Calculated properties

According to r2SCAN+rVV10, CeSnI6 (P-31c) has a theoretical density of 5.03 g cm⁻³, an energy relative to competing phases of 86 meV per atom and a cohesion energy of 3.04 eV/atom.
According to r2SCAN+U, MnV2O7 (P6_3/m) has a theoretical density of 2.95 g cm⁻³ and an energy relative to competing phases of 3 meV per atom.
Experimentally, Na3Ag3W2O6F6 (R-3) has a volume of 13.63 Å³/atom (diffraction). According to r2SCAN+rVV10, Na3Ag3W2O6F6 (R-3) has a volume of 13 A^3/atom.
At the r2SCAN+rVV10 level, BiMoI4Br2 (C2) shows a maximum local magnetic moment of 2.16 μ_B, a magnetization of 0.00 T and an energy change from FM to the most stable non-FM ordering of -7 meV per magnetic atom.
At the r2SCAN+D4 level, Bi2O2S (P-3m1) shows a volume of 18 A^3/atom.
At the r²SCAN level, Ra3MoO6 (P-1) shows a ΔEf of -2.7 eV/atom.
According to r2SCAN+U, CaMnIrO6 (P312) has a volume of 12 A^3/atom.
At the GGA-PBEsol level, ordered Cs0.5Li0.5AuS (Cmme) shows a volume of 25 A^3/atom.